Calculated properties

MgHg2Zn3Te6 (Pmm2) (at 4 GPa) was studied in PBEsol+D3, where its mean atomic volume equals 28.7 Å³ per atom. Within PET-MAD-S 1.6 (machine-learned potential), beta-cristobalite silica (I4̄2d) (-2.4% (100) biaxial strain) is found to have a mean atomic volume of 14.2 Å³ per atom. As measured, unstrained SiO2 (P3121) has a volume of 12.62 Å³/atom (diffraction). Within CHGNet 0.3.0 (machine-learned potential), WCrO6 (P4/nmm) (at 15 GPa) is found to have a mean atomic volume of 12.6 Å³ per atom. ZrRuFeSn (P4̄3m) was studied in DFT (PBEsol), where its mean atomic volume equals 15.5 Å³ per atom. TiAg2Al5 (I4/mmm) was studied in vdW-DF-cx, where its mean atomic volume equals 16.0 Å³ per atom. PbCdSnSe₃ (Imm2) was studied in r2SCAN meta-GGA, where its mean atomic volume equals 26.7 Å³ per atom. Within MS1, CaPbY₄O₈ (F4̄3m) is found to have a mean atomic volume of 16.5 Å³ per atom. nitrogen (N) (P2₁) (pressurized to 2 GPa) was studied in PET-MAD-S 1.6+D3(BJ) (machine-learned potential), where its mean atomic volume equals 16.5 Å³ per atom. CoIr₅Si₃ (I4̄m2) was studied in r2SCAN meta-GGA (remark: doubtful), where its mean atomic volume equals 14.4 Å³ per atom. InCr₄NiSe₈ (F4̄3m) was studied in DFT (PBEsol) (remark: doubtful), where its mean atomic volume equals 20.2 Å³ per atom. Within GAM, BaCoZnAl (R3m) is found to have a mean atomic volume of 23.3 Å³ per atom. C₂₀H₈F₂Mn₂O₈S₂ (P1̄) was studied in DFT-LDA, where its mean atomic volume equals 11.7 Å³ per atom. Within r2SCAN meta-GGA, CSi5 (C222) (+4.5% biaxial strain in the (010) plane) is found to have a mean atomic volume of 17.2 Å³ per atom. Within r2SCAN+rVV10, Hf3Zr6Ti3Fe2Se4 (P31m) (at 1.5 GPa) is found to have a mean atomic volume of 18.0 Å³ per atom. RbK₂Cu₃P₂ (R3̄m) was studied in r2SCAN meta-GGA, where its mean atomic volume equals 23.7 Å³ per atom. LiBGeO₄ (I4̄) was studied in DFT (PBEsol), where its mean atomic volume equals 10.0 Å³ per atom. Experimentally, it has a volume of 9.99 Å³/atom (diffraction).